First-principles data

r2SCAN predicts that Y2MgO4 [P2_1/c, monoclinic] has a volume of 13.1 Å^3/atom.
r2SCAN+rVV10 predicts that Sc2SbTe3 [Cm, monoclinic] has a volume of 29.9 Å^3/atom.
r2SCAN predicts that CuAuGe [Pmm2, orthorhombic] has a volume of 17.4 Å^3/atom.
r2SCAN+rVV10 gives Ga2SiS5 [C2/m, monoclinic] a volume of 22.7 Å^3/atom.
r2SCAN predicts that Ti2V5Ga [Fm-3m, cubic] has a volume of 14.8 Å^3/atom.
r2SCAN+rVV10 predicts that cobalt(III) oxide hydroxide [R3m, rhombohedral] has a volume of 7.6 Å^3/atom. Experimentally, CoO(OH) (P63/mmc) has a volume of 7.77 Å³/atom (diffraction).
r2SCAN predicts that Ru2O5 [Cmmm, orthorhombic] has a volume of 12.6 Å^3/atom.
r2SCAN predicts that Ca3ZrO5 [Pmc2_1, orthorhombic] has a volume of 13.5 Å^3/atom.
r2SCAN gives CmFe2 [Fd-3m, cubic] a volume of 16.7 Å^3/atom.
r2SCAN+rVV10 gives GaCrGeS5 [P1, triclinic] a volume of 20.8 Å^3/atom.
r2SCAN+rVV10 predicts that Hf6AlP2 [C2/c, monoclinic] has a volume of 18.2 Å^3/atom.
r2SCAN0 gives CsPO3 [P-421c] a volume of 18.4 Å^3/atom.